Computed values

crystal & space group & system & functional & remark & result & experiment \\
\hline
Sr$_{3}$SeTe$_{2}$ & C2/m & - & hybrid DFT (HSE06) & - & computed largest E$_{g}$ near the Fermi energy 2.538 eV; computed electronic gap between occupied and empty levels 2.538 eV & - \\
NbGdO$_{4}$ & C2/c & vanadium-on-Nb substitution, 1 in 4 & DFT (PBEsol) & - & M$_{tot}$ per cell 28 μ_B; max. atomic spin moment m$_{s}$ 6.877 μ_B & - \\
Al$_{2}$AgAu$_{2}$Sr & - & thin film exposing the (11$\bar{2}$0) face, about 9 Å thick & DFT (PBEsol) & - & vacuum work function 4.06 eV & - \\
Ag$_{6}$Pd$_{3}$Mn$_{2}$ & C2/m & - & PET-OMat-S (machine-learned potential) & - & G$_{Hill}$ 38.42 GPa; Young's modulus (Voigt–Reuss–Hill average) 102.9 GPa; frequency of the highest optical mode at Γ in the computed cell 181.4 cm⁻¹; Poisson's ratio (Voigt–Reuss–Hill average) 0.340; polycrystalline longitudinal elastic wave velocity v$_{l}$ 4.010 km s⁻¹; transverse sound velocity v$_{t}$ of the polycrystalline aggregate 1.976 km s⁻¹ & - \\
CuAg$_{3}$ & P4/nmm & (101) slab, 8.4 Å film & vdW-DF-C09 & - & DOS within ~0.2 eV of E$_{F}$ 0.350 states/eV per atom & - \\
Ni$_{2}$Mo & P6/mmm & - & DFT (r2SCAN) & - & DOS within ~0.2 eV of E$_{F}$ 0.805 states/eV per atom; mean Fermi speed 4.333 10⁵ m/s & - \\
ZnY$_{6}$Se$_{5}$ & C2/m & (010) slab, 18.2 Å film & r²SCAN+SOC & - & DOS within ~0.2 eV of E$_{F}$ 0.365 states/eV per atom & - \\
AuSr$_{2}$N & P2$_{1}$/m & (010) slab, 7.8 Å film & DFT (PBEsol) & - & electron affinity (EA) 2.84 eV & - \\
Ag$_{2}$MgSiS$_{4}$ & Fmm2 & - & DFT (r2SCAN) & - & median of the optical transition energies 6.689 eV & - \\
W3Mo2S5Se5 & Cm & sheet, 1 layer & rVV10 & doubtful & electron affinity (EA) 3.97 eV & - \\
Au$_{7}$InGe$_{2}$ & I4/mmm & (100) slab, 8.7 Å film & DFT (PBEsol) & - & average nearest-neighbor distance ⟨d$_{NN}$⟩ 2.626 Å; film thickness t from the outermost nuclear positions 8.771 Å; separation of the closest pair of atoms 2.502 Å & - \\
Zr3Fe2Au & P4/mmm & (101) surface, 11.8 Å film & DFT (PBEsol) & - & average nearest-neighbor distance ⟨d$_{NN}$⟩ 2.634 Å; film thickness t from the outermost nuclear positions 10.16 Å; separation of the closest pair of atoms 2.414 Å & - \\
Al$_{2}$CuSe$_{4}$ & P$\bar{4}$2m & P-on-Se substitution (P$_\text{Se}$), 1 in 16 & hybrid DFT (HSE06) & doubtful: a reported test of magnetic order or of stability may not show what is said of it & ΔE$_{sub}$ 0.91 eV & - \\
InZnNiTi & F$\bar{4}$3m & (110) slab, 4.4 Å film & DFT (LDA) & - & DOS within ~0.2 eV of E$_{F}$ 1.097 states/eV per atom & - \\
Au6Sn2Bi3Sb & Amm2 & - & DFT (r2SCAN) & - & transverse sound velocity v$_{t}$ of the polycrystalline aggregate 1.192 km s⁻¹; θ$_{D}$ from the mean sound velocity 138.4 K & - \\
TiBaS$_{3}$ & P4mm & - & DFT (r2SCAN) & - & mean atomic volume 22.6 A^3/atom & TiBaS3 (P63/mmc): volume = 22.92 Å³/atom (diffraction) \\